Computed values

PET-OMat-S (machine-learned potential) predicts that Hf5ZrN8 (I-4, tetragonal) has a volume per atom of 15.6 Å³ per atom. PBE+D3(BJ) predicts that YCl (yttrium monochloride) (R-3m, rhombohedral) has a volume per atom of 27.3 Å³ per atom. SevenNet-l3i5 (machine-learned potential) predicts that PtNi5 (C2/m) has a volume per atom of 11.8 Å³ per atom. SevenNet-l3i5 (machine-learned potential) gives HfSnS4 (P-421m, tetragonal) a volume per atom of 23.3 Å³ per atom. PET-OMAD-S (machine-learned potential) gives Nb3CN2 (Immm, orthorhombic) a volume per atom of 10.7 Å³ per atom. PBEsol predicts that Ca2Mn3O8 (C2/m, monoclinic) has a volume per atom of 11.4 Å³ per atom. In experiments on Ca2Mn3O8 (C2/m), the volume is 11.53 Å³/atom (diffraction). WC gives Pb4SeS3 (Pm-3m, cubic) a volume per atom of 27.0 Å³ per atom. PBE gives InAu2BiSb2 (R3m, rhombohedral) a volume per atom of 27.3 Å³ per atom. PBEsol gives In3GaPSb3 (Pmm2, orthorhombic) a volume per atom of 30.6 Å³ per atom. PBEsol predicts that TiGeO4 (Cmmm, orthorhombic) has a volume per atom of 9.9 Å³ per atom. PBE gives CdSnO3 (cadmium metastannate) (R32, rhombohedral) a volume per atom of 13.5 Å³ per atom. LDA gives Al5InGa2Te3Se5 (Pm, monoclinic) a volume per atom of 26.8 Å³ per atom. MACE-MPA-0 (machine-learned potential) predicts that PdNi2 (I4/mmm, tetragonal) has a volume per atom of 12.5 Å³ per atom. LDA predicts that Al4MgZnO8 (F-43m, cubic) has a volume per atom of 9.1 Å³ per atom. PET-OMat-S (machine-learned potential) gives Zr2CN (P4/mmm, tetragonal) a volume per atom of 12.6 Å³ per atom. MACE-MPA-0 (machine-learned potential) predicts that Ga3Sc2AlP3N3 (Cm, monoclinic) has a volume per atom of 16.2 Å³ per atom.